Calculated properties

With SevenNet-0 (machine-learned potential), we obtain for B2 cobalt monoaluminide (at 15 GPa) (remark: without LO-TO splitting) a highest zone-center phonon of 316 cm-1.
With GFN1-xTB (tight binding), we obtain for h-boron nitride (#194) (+1% uniaxial strain along [1-100]) a lowest optical phonon at the zone centre (negative if imaginary) of 17.78 cm⁻¹.
Calculations on InNbS4 (#166) with optB88-vdW yield a formation energy of -0.75 eV/atom.
Calculations on perovskite magnesium metagermanate (-0.5% biaxial strain in the (001) plane) with PBEsol yield a volume of 9.2 Å³/atom. Experimentally, unstrained MgGeO3 (C2/c) has a volume of 10.88 Å³/atom (293 K, diffraction).
Calculations on WVS2Se2 (P-6m2) with PBE yield a density of states within about 0.2 eV of the Fermi level of 0.428 states/eV per atom, a spin polarisation near the Fermi level of -41.43 % and a largest spin moment on one atom of 0.589 μB.
Calculations on HfTi3Si2Ge2 (Pm) (+2% uniaxial strain along [100]) with PBEsol yield a volume of 15.9 Å³/atom.
Calculations on ordered Ge0.5Sn0.5O2 (#173) with PBE yield a hole mass (harmonic mean over directions) of 3.027 m_e.
With rev-vdW-DF2, we obtain for Ta3NbC4 (Cmmm) a density of states within about 0.2 eV of the Fermi level of 0.328 states/eV per atom.
With PET-OMat-S (machine-learned potential), we obtain for MgHfAgTl (#216) a lowest optical phonon at the zone centre (negative if imaginary) of 84.95 cm⁻¹.
Calculations on WRe3B8 (#44) (-1.2% biaxial strain in the (001) plane) with PBEsol yield a volume of 8.9 Å³/atom.
Calculations on Pb3S2Te (#139) (-1% uniaxial strain along [001]) with LDA yield an energy relative to the unstrained cell of 1.341 meV/atom and a uniaxial stress, positive in tension of -1.546 GPa.
Calculations on ordered AlP0.25Sb0.75 (#115) (+4.5% shear strain between [001] and [110]) with PET-MAD-S 1.6 (machine-learned potential) (remark: without LO-TO splitting) yield a highest zone-center phonon of 386 cm-1.